Computed values

formula & space group & case & theory & result & experimental value \\
\hline
Bi2OS2 & C2/m & - & r2SCAN+D4 & net magnetization 0.00 μB/atom & - \\
RbZnSb2 & P21/c & temperature: 300 & Boltzmann equation in r2SCAN & isotropic average of the lattice thermal conductivity tensor at 300 K (Boltzmann transport, r2SCAN meta-GGA) 0.28 W/m·K; lowest principal lattice thermal conductivity at 300 K from the phonon Boltzmann equation with r2SCAN force constants 0.17 W/m·K; ratio of maximum to minimum directional lattice thermal conductivity at 300 K from the Boltzmann transport equation with the r2SCAN functional 2.46 & - \\
TcSeS & F-43m & - & r2SCAN & V/N 19.0 Å³ per atom & - \\
Ti3HgC & Pm-3m & - & PBEsol with the coupling to phonons & Sommerfeld coefficient 11.71 mJ/(mol K²) & - \\
Y3Ga2As2 & R-3m & - & r2SCAN & r2SCAN resistivity of a square wire of width 8 nm at 300 K 68.2 micro-ohm cm & - \\
CsBa2SnS4Cl & P21/c & - & r2SCAN+rVV10 & static k value 10.2 & - \\
SrMgPd & Pnma & - & r2SCAN & solar absorptance of a flat surface 35 %; −ε_1/ε_2 at 633 nm 0.73; spectral reflectance at 633 nm 65 %; T_vis (daylight, 10 nm thick film) 38 % & - \\
Cs2HgPdBr6 & I4/mmm & element: Cs & PBEsol, harmonic & PBEsol frequency of the lowest zone-center optical mode (imaginary shown as negative) 21 1/cm; highest Γ-point phonon frequency without LO-TO splitting (PBEsol) 242 1/cm; PBEsol frequency of the softest cell-doubling mode (negative values denote imaginary modes) 20 1/cm; largest imaginary phonon frequency from PBEsol (shown as negative, 0 if none) 0 1/cm; maximum phonon frequency (PBEsol) 249 1/cm; PBEsol mean phonon frequency ⟨ω⟩ 83 1/cm & - \\
RbGaSi2Te6 & P1 & - & r2SCAN+rVV10 & crystal density 4.77 g/cm³; ΔE vs. competing phases -27 meV per atom; cohesive energy 3.27 eV/atom & - \\
CdZn2 & Fd-3m & - & r2SCAN & net magnetization 0.00 μB/atom & - \\
NbPtSn & F-43m & - & r2SCAN & max. atomic moment 0.72 Bohr magnetons; net magnetization 0.19 T; Fermi-level spin polarization magnitude 93 %; lowest energy among non-FM spin configurations, referenced to FM 49 meV per magnetic atom & - \\
GaSn8Ge & P1 & - & PBEsol, at 300 K with vibrations & atomic volume at 300 K with phonon contributions (PBEsol) 32.33 Å³ per atom & - \\
BiHgSn2F4 & P-1 & - & r2SCAN & heat of formation -1.73 eV/atom & - \\
CaCdIn6 & Fm-3m & - & PBEsol & net magnetization 0.00 μB/atom & - \\
TlInS2-III & - & - & r2SCAN+rVV10 & crystal density 6.71 g/cm³; ΔE vs. competing phases -30 meV per atom; cohesive energy 3.50 eV/atom & - \\
Hg3Ta2O2F8 & P21/c & - & r2SCAN+rVV10 & V/N 17.0 Å³ per atom & - \\
AuPbSn & R3m & - & r2SCAN & heat of formation -0.03 eV/atom & - \\
Al2SeS2 & Cc & - & r2SCAN+rVV10 & V/N 22.4 Å³ per atom & - \\
HF·H2O & P3 & - & r2SCAN+rVV10 & V/N 7.7 Å³ per atom & H3OF (Pnma): volume = 8.03 Å³/atom (diffraction) \\
CuMg3O4 & Pm-3m & - & r2SCAN & computed band gap 0.00 eV & - \\
NaPb2IO6 & P21/c & - & r2SCAN+rVV10 & V/N 13.8 Å³ per atom & - \\
BaCaGe & P4/nmm & temperature: 300, doping: 20 & a relaxation time of 10 fs in r2SCAN with spin-orbit coupling & doping-optimized n-type power factor at 300 K for a 10 fs scattering time 2.4 μW/(cm K²); maximum p-type power factor at 300 K (τ = 10 fs) 6.4 μW/(cm K²) & - \\
RbScO2 & Pna21 & temperature: 300 & Boltzmann equation in PET-MAD, on a structure that the potential relaxed and DFT didn't & fractional contribution of the wave-like channel to κ_ph at T = 300 K from the BTE using a machine-learning potential (MLP) 34 %; 4ph share of the total scattering rate of heat-carrying phonons at 300 K (phonon BTE with an ML potential) 19 %; Λ_50 at 300 K (phonon BTE, MLIP) 2.6 nm & - \\
CaLa2SnO6 & R-3 & - & r2SCAN & heat of formation -3.09 eV/atom & - \\